Calculated properties

TiTa₂Sb (No. 131), fixed TiV₂Sb cell; r2SCAN+D3(BJ); density of states within about 0.2 eV of the Fermi energy 0.863 states/eV per atom
Zr₃NiO (No. 63), (001) plane strained biaxially by +2%, remaining dimensions unchanged; r2SCAN; density of states within about 0.2 eV of the Fermi energy 0.703 states/eV per atom; strain energy 14.64 meV atom⁻¹; average in-plane stress (σ_xx + σ_yy)/2 (tensile > 0) 6.974 GPa
D1a WNi₄; r2SCAN; ρ 12.24 g/cm3; average nearest-neighbor distance 2.509 Å; lattice parameter a 5.684 Å; length of lattice vector c 3.514 Å; average W-site bond length (12 nearest neighbors) 2.526 Å [expt.: a = 5.73, c = 3.553 Å (tetragonal b.c., ordered, X-ray diffraction)]
Fe₆ZnGe (No. 123), (001) plane strained biaxially by -1.6%; PBEsol; net magnetization 1.7 μB/atom
NaIn₃P₂Te₂ (No. 115), (001) plane strained biaxially by -2%; HISS; calculated smallest direct gap 1.634 eV; strain energy 5.622 meV atom⁻¹; average in-plane stress (σ_xx + σ_yy)/2 (tensile > 0) -1.499 GPa
SrZnC₂O₆ (No. 148); BEEF-vdW; minimum optical phonon frequency ω_min at the Γ point (imaginary modes negative) 82.14 cm⁻¹
YPdP (No. 194), (0001) plane strained biaxially by +1%; HISS; minimum optical phonon frequency ω_min at the Γ point (imaginary modes negative) 30.34 cm⁻¹
Nb₂Mo₂CN₃ (No. 10); r2SCAN; λ_e-ph 0.226; mean free path of electrons at 300 K 11.06 nm
InGa₅B₂Sb₈ (No. 160), -2% strain applied along the [11-20] axis; MACE-MPA-0+D3(BJ) (machine-learned potential) (remark: without LO-TO splitting); top zone-centre optical mode 486 cm⁻¹
metallic silver (Ag), +0.8% strain applied along the [111] axis; r2SCAN; resistivity–mean free path product in the basal plane 8.513 10⁻¹⁶ Ω m²; bulk resistivity × MFP, c direction 8.582 10⁻¹⁶ Ω m²; strain energy 0.324 meV atom⁻¹; uniaxial stress (tension positive) 0.930 GPa
B3PAsSb (Imm2), at 3 GPa; PET-MAD-S 1.6 (machine-learned potential); mean phonon thermal conductivity κ_ph at a temperature of 300 K 201.7 W/m·K; average lattice thermal conductivity of the isotopically pure crystal at 300 K 241.6 W/m·K
BiGaO2S (P4mm); HSE06+D3; calculated bandgap 2.4 eV
Ni2CuSi (I4/mmm); PBEsol; cell volume per atom 11 Å3/atom
NaCu3S2 (P-3m1); PBEsol; formation energy -0.4 eV per atom
VRh (No. 221); BLYP; formation energy -0.2 eV per atom
Sc₃HfN₄ (No. 65); r2SCAN; ρ 6.727 g/cm3; average nearest-neighbor distance 2.238 Å; lattice parameter a 6.367 Å; b 8.996 Å; length of lattice vector c 3.184 Å; average Hf-site bond length (6 nearest neighbors) 2.230 Å
vacancy-ordered double perovskite rubidium hexachlorostannate(IV); MS-B86bl; calculated bandgap 3.3 eV [expt.: optical gap = 4.42 eV (powder, diffuse reflectance)]
Sr₂Co₂GaGe (No. 99), fixed Sr₂Ir₂GaGe cell; PBEsol; net magnetization 0.1 μB/atom
CaZn3SeTe3 (R3m); PET-MAD-S 1.6+D3(BJ) (machine-learned potential); formation energy -0.9 eV per atom
Zr₂S₃Te (No. 6); HSEsol; calculated smallest direct gap 0.576 eV
cuprous nitrate (CuNO₃) (No. 167); PBEsol+U (remark: without LO-TO splitting); top zone-centre optical mode 1294 cm⁻¹
SrZn₂AlGe (No. 107); PBEsol; formation energy -0.3 eV per atom
magnesium hexafluorogermanate (MgGeF₆) (No. 225), fixed MgTiF₆ cell; r2SCAN; calculated smallest direct gap 6.448 eV
CaMgGe₃ (No. 31); LDA; cell volume per atom 24 Å3/atom
C2F6O3 (P-1); PET-OMat-S+D3(BJ) (machine-learned potential); cell volume per atom 13 Å3/atom [expt.: volume = 12.73 Å³/atom (diffraction)]
Ni2GeO4 (Fd-3m), at 12 GPa; PBEsol+DMFT; maximum long-time d-shell magnetic moment in the paramagnetic phase 1.860 μ_B; largest instantaneous d-shell magnetic moment 1.897 μ_B
AlGa₃Se₄F₄ (No. 156); PET-MAD-S 1.6+D3(BJ) (machine-learned potential); cell volume per atom 21 Å3/atom
Ga4N3As (P3m1), -1.5% uniaxial strain along [1-100]; r2SCAN (remark: without LO-TO splitting); top zone-centre optical mode 651 cm⁻¹
Cu₃TaSe₃Te (No. 160); r2SCAN; electron effective mass m* 1.03 m0
Li₃Nb₃Fe₂OsSn₃ (No. 44); mBEEF; mixing enthalpy with respect to F-43m LiNbFeSn and F-43m LiNbOsSn 6.324 meV atom⁻¹
Sb2Al3N5 (I-4m2), at 3 GPa; optB88-vdW; density of states within about 0.2 eV of the Fermi energy 0.205 states/eV per atom
Ta2O5 (Pmmn); PBEsol; mean phonon thermal conductivity κ_ph at a temperature of 300 K 11.74 W/m·K; average lattice thermal conductivity of the isotopically pure crystal at 300 K 11.74 W/m·K [expt.: Ta2O5 (phase not stated): thermal conductivity = 0.12 W/(m K) (cross-plane, 0.5-2.0 um sputtered film on silicon)]